crystal  symmetry  experiment  functional  volume [Å³ per atom]
InTiSBr5  No. 7  -  r²SCAN+rVV10  28
shandite-type Rh3Pb2S2  -  -  PBE  20
Th2Ge  I4/mcm  -  PBE  28
AcPdPbBi  P4/nmm  -  r2SCAN  29
Y5AgSn3  No. 193  -  r2SCAN  27
CeRhGe  No. 62  volume = 19.69 Å³/atom (diffraction)  r2SCAN  19
GdGaO3  Pnma  -  r2SCAN  11
stannic chloride  No. 14  -  r²SCAN+rVV10  26
Cs2Rh3Pb5  No. 166  -  PBE  40
Tl2Ca3O6  No. 12  Tl2Ca3O6 (Pbam): volume = 14.08 Å³/atom (diffraction)  r2SCAN  15
anosovite-type tritantalum pentanitride  -  volume = 12.82 Å³/atom (diffraction)  r2SCAN  13
NiPtGe  No. 129  -  r2SCAN  15
CsS3  No. 2  volume = 30.64 Å³/atom (diffraction)  r²SCAN+rVV10  30
NaHf4IrBi2  No. 140  -  r2SCAN  22
Na3ErF6  No. 146  -  r2SCAN  14
lead dichloride  No. 129  PbCl2 (Pnma): volume = 25.91 Å³/atom (diffraction)  HSE06+D3  25